First-principles data

Ni5CuSc2Ge (Cm, monoclinic) | r²SCAN | theoretical E_gap 0.0 eV
beta-YF3-type GdF3 (100) surface, 9.8 Å thick film | r²SCAN | net magnetic moment μ 1.8 μB/atom
wurtzite BAs (P63mc, hexagonal) | HSE | average volume per atom 14 Å³ per atom; vs experiment: BAs (F-43m): volume = 13.63 Å³/atom (diffraction)
ordered GaP0.125As0.875 (I-42m, tetragonal), point defect Be_Ga (next to 3 As and 1 P), 1/16 substitution | HSE | theoretical largest spacing between adjacent energy levels near the Fermi level 1.581 eV | theoretical ε(lowest unoccupied) − ε(highest occupied) 0.000 eV
Ce4TeSe3F4 (I4mm, tetragonal) | GGA-PBEsol | theoretical E_gap 0.0 eV
Zn6AuPt2 (100) surface (C2/m, monoclinic), 8.1 Å thick film | r²SCAN+SOC | WF 4.5 eV
Ba2CdSe2F2 (P-4m2), neutral Se vacancy, 28-atom cell, from the pure elements | r²SCAN | formation enthalpy 3.4 eV
KBa2O6I (R-3), neutral F interstitial, 30-atom cell | SCAN0 | theoretical ε(lowest unoccupied) − ε(highest occupied) 3.981 eV | net spin magnetic moment per cell 1 Bohr magnetons | maximum site-projected spin moment 0.563 Bohr magnetons
In3PSb2 (P-3m1, trigonal) | r²SCAN | average DOS within approximately ±0.4 eV of the Fermi level 0.458 states/eV per atom
FeAl (Pm-3m), Hg substituting for Al, 25% Hg | r²SCAN (remark: doubtful: the cells may be in different spin or electronic states, so their differences needn't come from the stated change) | average DOS within approximately ±0.4 eV of the Fermi level 1.045 states/eV per atom | spin polarisation near the Fermi level -73.64 %
CaGe2O5 (Pbam) | GGA-PBEsol | theoretical E_gap 3.0 eV
Ru5Y6Mg (001) surface (Immm, orthorhombic), 7.2 Å thick film | r²SCAN | average DOS within approximately ±0.2 eV of the Fermi level 0.930 states/eV per atom